Calculated properties

With PBE+D3(BJ), we obtain for CdCl2 (No. 166) a mean electron mass of 0.37 m_e.
Calculations on ordered Hf0.5Zr0.5Se2 (No. 164) (+2.25% (0001) biaxial strain, out-of-plane dimension fixed) with PBE+D3(BJ) yield a mean distance to the nearest neighbour of 2.695 Å, a shortest distance from Zr to its first shell of neighbours of 2.702 Å and a longest distance from Zr to its first shell of neighbours of 2.702 Å.
With WC+SOC, we obtain for a two-dimensional structure of TiSnSSe3 (uniaxial strain of +3% parallel to the shortest primitive vector, no Poisson relaxation) a density of states within about 0.2 eV of the Fermi level of 0.265 states/eV per atom.
Calculations on CaMnO2 (No. 12) (-0.8% equibiaxial strain in (001)) with PBE yield a net moment of 0.00 μB/atom.
With revTPSS, we obtain for La2NiZnSb4 (No. 115) (-2.4% equibiaxial strain in (110)) a density of states within about 0.2 eV of the Fermi level of 0.303 states/eV per atom.
With PET-OMat-S (machine-learned potential), we obtain for Mg6AuSb (No. 38) (remark: without LO-TO splitting) a top optical phonon of 278 cm-1.
Calculations on PbZrNAs (No. 156) (pressurized to 4 GPa) with PBE yield a density of states within about 0.2 eV of the Fermi level of 0.394 states/eV per atom and a mean Fermi velocity of 7.310 10⁵ m/s.
With PBE, we obtain for Ta2MoCN2 (No. 187) a density of states within about 0.2 eV of the Fermi level of 0.318 states/eV per atom.
Calculations on Ti3MoSi3Ge (No. 6) with PBE yield a density of states within about 0.2 eV of the Fermi level of 0.571 states/eV per atom.
Calculations on SrCaSTe (No. 160) with HSE06@PBE yield a calculated band gap of 2.43 eV.
With PET-OMat-S (machine-learned potential), we obtain for Sr (No. 225) a bulk modulus of 12 GPa. Experimentally, Sr (Fm-3m) has a bulk modulus of 11.83 GPa (isothermal, piston-cylinder compression).
Calculations on ZrGe3O8 (C222) with HSEsol yield a calculated band gap of 3.95 eV.
Calculations on CoTa2 (Fm-3m) (on the lattice of CoCu2) with PBE yield a calculated band gap of 0.00 eV. Experiment gives unstrained CoTa2 (C16, I4/mcm) a band gap of 0 eV (a metal, no gap).
With PBEsol, we obtain for ordered In0.5Ga1.5O3 (No. 8) (+0.5% equibiaxial strain in (010)) a volume of 11.7 Å³/atom.
Calculations on ScIn2AlN4 (No. 69) with PBE yield a calculated band gap of 0.91 eV.
Calculations on InAl5N6 (P3m1) with LDA yield a volume of 11.0 Å³/atom.
Calculations on MoCrO6 (No. 38) (+1.5% equibiaxial strain in (001)) with r²SCAN yield a calculated smallest direct gap of 2.125 eV.
With GFN1-xTB (tight binding), we obtain for ordered Sn0.2Si0.8C (No. 156) a calculated band gap of 1.96 eV.
Calculations on Co2RuSi (No. 225) with PBEsol yield an energy of formation of -0.04 eV/atom.
Calculations on Nb6WC2N5 (No. 156) with AM05 yield a density of states within about 0.4 eV of the Fermi level of 0.289 states/eV per atom.
With PBE, we obtain for a two-dimensional structure of PtPdSe2S2 (under an in-plane biaxial strain of -0.8%) a mean distance to the nearest neighbour of 2.298 Å, a height between the outermost atoms of 6.184 Å, a shortest distance from S to its first shell of neighbours of 2.284 Å and a longest distance from S to its first shell of neighbours of 2.354 Å.
Calculations on MgCoNi2C (No. 123) (+1.5% [100]/[001] shear strain) with SevenNet-0 (machine-learned potential) yield an energy relative to the unstrained cell of 0.170 meV/atom and a shear stress of 0.330 GPa.
Calculations on ScIn3O6 (No. 146) (+0.8% equibiaxial strain in (0001)) with LAK (remark: doubtful) yield a hole mass (harmonic mean over directions) of 2.165 m_e.
Calculations on InAuPdSb (No. 216) with RPBE yield a density of states within about 0.2 eV of the Fermi level of 0.758 states/eV per atom and a mean Fermi velocity of 5.230 10⁵ m/s.
With PBEsol, we obtain for Li2NbVO6 (No. 146) a hole mass (harmonic mean over directions) of 1.882 m_e.
Calculations on TiSi2O6 (No. 21) (-2% [100] uniaxial strain) with rigid-ion Morse (force field) yield a volume of 15.4 Å³/atom.
Calculations on Ta2As3P (Cm) (+2% uniaxial strain along [001], other dimensions held) with PBEsol (remark: without LO-TO splitting) yield a top optical phonon of 336 cm-1.
With r²SCAN, we obtain for Mn2FeTe3 (No. 155) a density of states within about 0.4 eV of the Fermi level of 0.726 states/eV per atom, a spin polarisation near the Fermi level of -27.45 % and a largest spin moment on one atom of 4.039 μB.
With r²SCAN, we obtain for Zr2MoHfSi4 (No. 6) a volume of 16.5 Å³/atom.
With SevenNet-0+D3(BJ) (machine-learned potential), we obtain for SiO2 (No. 141) (-0.8% [100] uniaxial strain) an energy relative to the unstrained cell of 0.705 meV/atom and a uniaxial stress, positive in tension of -3.301 GPa.
Calculations on La2YAlO6 (P3m1) with PBE yield a hole mass (harmonic mean over directions) of 3.242 m_e.
With HSE06@PBE, we obtain for Sr2Ta2O7 (Fd-3m) a calculated band gap of 3.54 eV. As measured, Sr2Ta2O7 (Cmcm) has a band gap of 4.6 eV.